Q: What does PET-OMat-S (machine-learned potential) give for V15Fe [Cmmm]?
A: The volume is 13.2 Å³/atom.

Task: estimate the PBEsol result for Y6In3O2 [I4/mmm].
Answer: volume 23.8 Å³/atom

Q: What does HSE06 give for Mg2ScSbO6 [R3]?
A: The volume is 11.0 Å³/atom.

Q: What does rVV10 give for CH3GeNO [Pnma]?
A: The volume is 12.5 Å³/atom.

Q: What does PET-OMat-S (machine-learned potential) give for Hf2V [C2/m]?
A: The volume is 19.4 Å³/atom.

Q: What does PBEsol give for Nb4Ir3Pt [P2/m]?
A: The volume is 15.6 Å³/atom.

Task: estimate the PET-MAD-S 1.6+D3(BJ) (machine-learned potential) result for SnC [P63mc].
Answer: volume 15.9 Å³/atom

Q: What does PBEsol give for Mo2VN [P63/mmc]?
A: The volume is 12.6 Å³/atom.

Task: estimate the r2SCAN+D3(BJ) result for HfTaSnSe6 [Cm].
Answer: volume 24.8 Å³/atom

Q: What does LDA give for Co2O3 [Ia-3]?
A: The volume is 8.3 Å³/atom.

Task: estimate the MACE-MPA-0 (machine-learned potential) result for W [Im-3m] (-0.5% uniaxial strain along [110]).
Answer: volume 16.0 Å³/atom
As measured, unstrained W (Im-3m) has a volume of 15.85 Å³/atom (diffraction).

Task: estimate the r2SCAN result for NbNi3Ge2 [P63/mmc].
Answer: volume 12.8 Å³/atom